DFT results

Crystal  Symmetry  Functional  Remark  Result  measured
orthorhombic PtSi  Pnma  DFT-LDA  -  volume 14.6 Å³ per atom  volume = 14.95 Å³/atom (diffraction)
MnRhPtGa  F-43m, #216  r2SCAN meta-GGA  -  lowest optical phonon at the zone centre (negative if imaginary) 149.2 cm⁻¹  -
SrPb2Bi  P4/mmm  PET-MAD-S 1.6 (machine-learned potential)  -  shear modulus (Hill average) 14.02 GPa; Young's modulus (Hill average) 37.56 GPa; elastic constant C11 52.64 GPa; elastic constant C12 32.46 GPa; elastic constant C13 32.38 GPa; elastic constant C33 51.17 GPa  -
MgTlAsCl6  P312  DFT (PBEsol)  -  mean electron effective mass 1.53 electron masses  -
Rb<sub>2</sub>SnBrI<sub>3</sub>  Immm, #71  r2SCAN+D3(BJ)-ATM  -  formation energy -1.46 eV per atom  -
trigonal LaZrBiO6  P312  MACE-MPA-0 (machine-learned potential)  without LO-TO splitting  highest zone-center phonon frequency 603 cm⁻¹  -
HfZr<sub>2</sub>N<sub>4</sub>  Cm, #8  HSE06 hybrid DFT  -  theoretical band gap 1.78 eV  -
Mg4AsPN6  Cm  DFT (PBEsol)  -  volume 11.4 Å³ per atom  -
GaVO<sub>4</sub>  I-4, #82  HSE06 hybrid DFT  -  theoretical smallest direct gap 5.367 eV  -
ScPdGa<sub>5</sub>  P4/mmm, #123  HSE06 hybrid DFT  -  theoretical band gap 0.00 eV  -
BeHg<sub>3</sub>Te<sub>4</sub>  I-42m, #121  PET-OMat-S (machine-learned potential)  -  volume 32.7 Å³ per atom  -
WTaGeSi<sub>3</sub>  Amm2, #38  r2SCAN+SOC  -  theoretical band gap 0.00 eV  -